crystal & space group & system & functional & remark & theoretical E$_g$ (direct) [eV] & experiment \\
\hline
ordered SnS$_{1.5}$Se$_{0.5}$ & Pm, monoclinic & 2D slab, number of layers: 1 & HSEsol & - & 1.836 & - \\
O3-sodium cobalt oxide & R$\bar{3}$m, rhombohedral & - & B3LYP & - & 4.414 & - \\
MoSeTe & P$\bar{3}$m1, trigonal & 2D slab, 3-layer stack & HSE06@PBE & - & 1.806 & - \\
AuKS & Cmcm, orthorhombic & (100) slab, 9.4 Å thin film & PBEsol & - & 1.931 & - \\
PtS2 & Pa-3 & (111) surface, 10.1 Å film & r2SCAN & doubtful: the gap is so narrow that the bands may be crossed or inverted & 0.059 & - \\
GeSiO4 & P21 & - & revPBE+D3(BJ) & - & 4.381 & - \\
InSbSe3 & R3m & sheet, 1 layer & PBEsol+D3(BJ) & - & 1.269 & bulk InSbSe3 (Pnma): band gap = 0.92 eV (optical measurement) \\
Hg$_2$MgS$_2$Se & P3m1, trigonal & - & HSE06 & - & 0.785 & - \\
HgSO$_4$ (mercury(II) sulfate) & Pmn2$_1$, orthorhombic & 2D slab, 2-layer stack & revPBE+D3(BJ) & - & 2.069 & - \\
ordered In$_{0.5}$Ga$_{0.5}$Se$_{0.5}$Te$_{0.5}$ & Cm, monoclinic & - & HSE06@PBE & - & 0.836 & - \\
BiI$_6$Sb & R3, rhombohedral & 2D slab, number of layers: 1 & PBEsol+D3 & - & 2.443 & - \\
CuNbO3 & C2/m & (100) surface, 5.1 Å film & HSE06 & - & 3.102 & bulk CuNbO3 (Pc): band gap = 1.57 eV (powder, diffuse reflectance) \\
orthorhombic diantimony triselenide & - & 2D slab, 2-layer stack & rev-vdW-DF2 & - & 0.845 & bulk Sb2Se3 (orthorhombic, Pnma): smallest direct gap = 1.17 eV (298 K) \\
zinc-blende tin monocarbide & - & (110) slab, 5.3-Å-thick slab passivated with hydrogen & HSE06@PBE & - & 3.328 & - \\
rock-salt lithium chloride & - & (110) slab, 3.6 Å thin film & PBE+D3 & - & 5.322 & bulk LiCl (Fm-3m): band gap = 9.5 eV (approximate, exciton absorption not clearly separated, optical absorption) \\
InP$_2$Tl & R3m, rhombohedral & (11$\bar{2}$0) slab, 6.4 Å thin film & PBE & - & 0.674 & - \\
YScO$_3$ (yttrium orthoscandate) & P3m1, trigonal & (11$\bar{2}$0) slab, 7.1 Å thin film & HSEsol & - & 4.451 & - \\
WMoS2Se2 & Cm & sheet, 2 layers & HSE06@PBE & - & 1.877 & WMoS2Se2 (alloy, P63/mmc): optical gap = 1.74 eV (nanostructure, UV-Vis absorbance) \\
Al$_2$BaP$_2$ & P6$_3$/mmc, hexagonal & (11$\bar{2}$0) slab, 7.9 Å thin film & BLYP & - & 0.915 & - \\
ordered GaSe$_{0.5}$S$_{0.5}$ & P3m1, trigonal & 2D slab, 3-layer stack & PBE+D3(BJ) & - & 1.563 & - \\
tetragonal zinc diphosphide & - & (001) slab, 13.8 Å thin film & PBE & - & 1.800 & bulk ZnP2 (P43212): smallest direct gap = 2.46 eV (at an unstated temperature) \\
In2PAs & P3m1 & (11-20) surface, 6.4 Å film & WC & - & 1.340 & - \\
Sb$_2$Te$_3$ (diantimony tritelluride) & R$\bar{3}$m, rhombohedral & 2D slab, 3-layer stack & PBE & - & 0.266 & - \\
2H-aluminum monophosphide & - & (11$\bar{2}$0) slab, 11.7 Å thin film & LDA & - & 1.835 & bulk AlP (F-43m): smallest direct gap = 3.6 eV (298 K, at zone centre) \\